Computed values

1. Mg2RuH6 (Fm-3m), (111) surface, 15.2 Å film: HSE12 conduction band minimum below the vacuum level 1.49 eV
2. triclinic In₄Ga₄SSe₇ (P1), neutral V_Se center (site 7 of 7), 32-site supercell: r²SCAN+D3(BJ) average outward displacement of the defect's nearest neighbors -0.139 angstrom, maximum atomic displacement in the host lattice 0.552 angstrom
3. hexagonal WAl₅ (P6₃22), Au_Al center (site 1 of 3), 1 of 30 replaced: vdW-DF-C09 mean density of states in a window of roughly ±0.4 eV centred on E_F 0.288 states/eV per atom
4. LiNbO3-type MgTiO₃ (R3c): SevenNet-0 (machine-learned potential) formation energy per atom -2.97 eV/atom; vs measured: MgTiO3 (R-3): formation enthalpy -1570 kJ/mol (298 K, Kubaschewski's thermochemical tables)
5. Ge11Si (R3), neutral Ge vacancy (site 6 of 7), 48-atom cell, Si-rich: HSE06 (remark: doubtful: it includes the strain energy of another functional's geometry) formation energy E_f 3.26 eV
6. rhombohedral Zn₂Cr₃GaSe₈ (R-3m), neutral V_Cr center, supercell size: 28 atoms, reference: pure elements: PBEsol (remark: not the ground state) formation energy E_f 2.97 eV
7. cubic Rb₂OsF₆ (Fm-3m): LDA (remark: doubtful: it includes the strain energy of another functional's geometry) formation energy per atom -2.40 eV/atom
8. trigonal NbS (P-3m1), F_S center, 1 of 18 replaced: WC (remark: doubtful: it includes the strain energy of another functional's geometry) energy of substitution -0.22 eV
9. triclinic Ga₄TiO₈ (P-1): HSE06 calculated maximum gap around the Fermi energy 4.230 eV, calculated occupied-unoccupied gap 4.230 eV
10. orthorhombic MgVGaO₄ (Imma), Mn_V center, 1 of 4 replaced: r2SCAN (remark: doubtful: the cells may differ in a second way, such as a distortion that only some of them made, so their differences needn't come from the stated change) mean density of states in a window of roughly ±0.4 eV centred on E_F 0.126 states/eV per atom
11. cubic RuIr₇ (Fm-3m), Ni_Ir center (next to 12 Ir), 1 of 28 replaced: r²SCAN+rVV10 mean density of states in a window of roughly ±0.4 eV centred on E_F 0.926 states/eV per atom
12. HfPt2S6 (R-3), Zr substituting for Hf, 1 in 4: revPBE0 calculated maximum gap around the Fermi energy 2.902 eV, calculated occupied-unoccupied gap 2.902 eV
13. CaAuSb, (10-10) film, about 8 Å thick, with Hg for the outermost Au: r2SCAN mean density of states in a window of roughly ±0.2 eV centred on E_F 0.583 states/eV per atom
14. orthorhombic In₃Ga₂Al₃As₈ (P222), Sn_In center (site 2 of 3), 1 of 6 replaced: HSE06 (remark: doubtful: it includes the strain energy of another functional's geometry) energy of substitution 1.47 eV
15. monoclinic Mg₃Rh₂Zn₄ (C2/m): r²SCAN+SOC (remark: doubtful: it includes the strain energy of another functional's geometry) formation energy per atom -0.35 eV/atom
16. orthorhombic ordered In₀.₅Al₀.₅N (Pna2₁), (010) slab, thickness t = 10.0 Å: LDA calculated bandgap energy 1.32 eV; vs measured: In0.5Al0.5N (alloy, wurtzite, P63mc): optical gap 2.56 eV (film, sputtered on sapphire, degenerate n-type 10^20-10^21 cm-3, Burstein-Moss shifted)
17. monoclinic Sr₂Ni₂As₂N (C2/m), (010) slab, thickness t = 4.0 Å: r2SCAN surface energy 0.97 J m⁻²
18. cubic perovskite BaZrO₃, As_O center, 1 of 24 replaced: OFR2 total spin magnetic moment of the cell 1 Bohr magnetons, largest on-site spin moment 0.321 Bohr magnetons
19. rhombohedral Ta₂CrFe₃ (R-3m): LDA mean density of states in a window of roughly ±0.4 eV centred on E_F 1.350 states/eV per atom, spin polarization near E_F -2.75 %, largest on-site spin moment 0.121 Bohr magnetons
20. hexagonal KLiS (P6₃/mmc), (11-20) slab, thickness t = 8.3 Å: LDA E_vac − E_VBM 4.45 eV
21. tetragonal Ir₈Co (I4/mmm): HSE06 (remark: doubtful: it includes the strain energy of another functional's geometry) formation energy per atom 0.12 eV/atom
22. Sr2Pd4GeAs3 (C222), La substituting for Sr, 1 in 6: r2SCAN mean density of states in a window of roughly ±0.4 eV centred on E_F 0.487 states/eV per atom
23. hexagonal Hf₄GaAsN₂ (P-6m2): LDA mean density of states in a window of roughly ±0.4 eV centred on E_F 0.298 states/eV per atom
24. ThCr2Si2-type SrRh₂As₂: r2SCAN cell volume per atom 19.9 A^3/atom